compound & space group & system & observed & theory & theoretical band gap [eV] \\
\hline
orthorhombic Fe2InB2 & Cmmm & same cell size and shape as Fe2AlB2 & - & HSE & 0.0 \\
rhombohedral Mg2Hg3S4Se & R3m & - & - & HSE & 0.9 \\
Ag2InGaTe4 & I-4 & at 8 GPa & AgGa0.5In0.5Te2 (alloy, I-42d): band gap = 1.16 eV (film, 295 K, optical absorption edge) & HSEsol & 1.5 \\
cubic Ba2TiPdO6 & Fm-3m & - & - & DD-RSH-CAM & 2.5 \\
SnMgSSe & P-4m2 & - & - & HISS+SOC & 0.9 \\
rhombohedral tellurium trioxide & R-3c & (11-20) plane strained biaxially by -3% & unstrained TeO3 (VF3-type rhombohedral (phase I, beta-TeO3), R-3c): band gap = 3.25 eV (powder) & GW (G₀W₀@HSE06) & 4.3 \\
tetragonal ordered Sc0.75In0.25N & I4/mmm & uniaxially strained by -1% along [001] & - & HSE & 1.6 \\
tetragonal CsKH2Br4 & I422 & same cell size and shape as CsKH2Cl4 & - & HSE & 5.7 \\